silver indium ditelluride chalcopyrite by DFT (PBEsol) → bulk modulus 44 GPa [experiment: bulk modulus 29.6 GPa (chalcopyrite)]
potassium tetrafluoroaurate(III) (I4/mcm, #140) by PET-OMAD-S (machine-learned potential) → bulk modulus 22 GPa
Mg5Cd (P-62m, #189) by DFT (PBEsol) → bulk modulus 42 GPa
ordered Hf0.25Ti0.75NiSn (P-43m, #215) by DFT (PBEsol) → bulk modulus 138 GPa
rock-salt scandium monoantimonide (Fm-3m, #225), under 3 GPa pressure by DFT (PBEsol) → bulk modulus 84 GPa [experiment: ScSb (Fm-3m): bulk modulus 58 GPa (powder, synchrotron X-ray diffraction under pressure)]
TaNbC2 (P-3m1) by DFT (PBEsol) → bulk modulus 302 GPa
antifluorite sodium monosulfide by PET-OMAD-S (machine-learned potential) → bulk modulus 28 GPa [experiment: bulk modulus 49.4 GPa (antifluorite, isothermal, literature value used as model input)]
tetragonal barium tungsten oxide by DFT (PBEsol) → bulk modulus 63 GPa [experiment: bulk modulus 57 GPa (scheelite, powder x-ray diffraction under pressure)]
CuAu-type In0.5Ga0.5P, ε_biax = -2% in the (001) plane by DFT (PBEsol) → bulk modulus 82 GPa
W2PtAl5 (P4/mmm, #123) by PET-MAD-S 1.6 (machine-learned potential) → bulk modulus 172 GPa
rhombohedral tetraaluminium tricarbide, under 10 GPa pressure by PET-OMAD-S (machine-learned potential) → bulk modulus 199 GPa [experiment: Al4C3 (R-3m) at ambient pressure: bulk modulus 233 GPa]
rock-salt silver monobromide (Fm-3m, #225) by DFT (PBE) → bulk modulus 39 GPa [experiment: bulk modulus 40.6 GPa]